Calculated properties

intermetallic LaPtSn (space group P6_3/mmc)
functional: GGA-PBE
atomic volume: 25.0 A^3/atom
experimental value: LaPtSn (Pnma): volume 23.63 Å³/atom (diffraction)

LuScNi2P2 (space group Pmn21)
functional: r²SCAN
magnetic moment: 0.00 μB/atom

Pb2Mg5Se7 (space group R-3m)
functional: r²SCAN
E_form: -1.20 eV atom⁻¹

cesium sodium cobalt arsenide (CsNaCo4As4) (space group Amm2)
functional: r²SCAN
E_form: -0.33 eV atom⁻¹

lithium platinum oxide (Li4Pt5O12) (space group C2/c)
functional: r²SCAN
mass per unit volume: 8.40 g/cc
energy relative to competing phases: -9 meV per atom
crystal binding energy relative to isolated atoms: 4.41 eV atom⁻¹

V5OsSi2 (space group P-4m2)
functional: r²SCAN
E_form: -0.62 eV atom⁻¹

sodium nickel sulfide (Na5NiS4) (space group I-42m)
functional: BEEF-vdW
mass per unit volume: 2.11 g/cc

pyrite-type MnSe2
functional: HSE06
largest site-resolved magnetic moment: 4.49 μB
net magnetization: 0.00 T
lowest energy among non-FM spin configurations, referenced to FM: -59 meV per magnetic atom
experimental value: ordered moment 5 μB (pyrite, for Mn); MnSe2 (P-3m1): saturation moment per atom 1.3 μB (monolayer, film, approximate, MBE-grown on GaSe-seeded GaAs)

CeNSi2V2 (space group P4/mmm)
functional: GGA-PBE
shear elastic modulus: 107.6 GPa
Young's modulus: 265 GPa

LuNi4GeB (space group F-43m)
functional: r²SCAN
atomic volume: 14.1 A^3/atom

intermetallic MgCo5Al4 (space group C2/m)
functional: r²SCAN
E_form: -0.37 eV atom⁻¹

sodium manganese chloride (NaMnCl4) (space group R-3)
functional: r2SCAN+U
magnetic moment: 0.67 μB/atom

Cs2PbCdTe4 (space group I-42m)
functional: r2SCAN+rVV10
mass per unit volume: 5.80 g/cc
crystal binding energy relative to isolated atoms: 2.75 eV atom⁻¹

La2ZnSi3 (space group P6/mmm)
functional: r²SCAN
atomic volume: 21.9 A^3/atom

silver bismuth sulfide (AgBiS2) (space group P-3m1)
functional: DD-r2SCANH with spin-orbit coupling
DD-r2SCANH minimum direct gap minus fundamental gap: 0.50 eV

lithium manganese iron sulfide (LiMn3Fe2S6) (space group C2)
functional: r²SCAN
magnetic moment: 0.50 μB/atom

lithium sulfide (Li2S) (space group P6_3/mmc)
functional: HSE06
theoretical minimum direct energy gap: 4.70 eV
mass per unit volume: 1.83 g/cc
energy relative to competing phases: 136 meV per atom
experimental value: Li2S (fluorite, Fm-3m): density 1.63 g/cm³ (X-ray)

lithium cobalt oxide (Li3Co5O8) (space group R-3m)
functional: r2SCAN+U
atomic volume: 8.6 A^3/atom

orthorhombic CaO3Sn
functional: GGA-PBE
atomic volume: 12.8 A^3/atom
experimental value: volume 12.42 Å³/atom (diffraction)

manganese iron titanium oxide (Mn2Fe3Ti3O12) (space group P1)
functional: r2SCAN+U
largest site-resolved magnetic moment: 4.11 μB
net magnetization: 0.77 T
lowest energy among non-FM spin configurations, referenced to FM: -81.8 meV per magnetic atom

Ba2Se4Si (space group Pnma)
functional: HSEsol
E_form: -1.64 eV atom⁻¹

Mn5O8 (space group R-3m)
functional: r2SCAN+U
largest site-resolved magnetic moment: 3.83 μB
net magnetization: 0.84 T
magnitude of the spin polarization at the Fermi level: 100 %
lowest energy among non-FM spin configurations, referenced to FM: -7 meV per magnetic atom
experimental value: Mn5O8 (C2/m): ordered moment 3.8 μB (for Mn, 9 K, neutron powder diffraction)

intermetallic NbSn4 (space group P4/mmm)
functional: r²SCAN
atomic volume: 25.8 A^3/atom

BrSbSe (space group Pnma)
functional: HSE06
theoretical minimum direct energy gap: 2.15 eV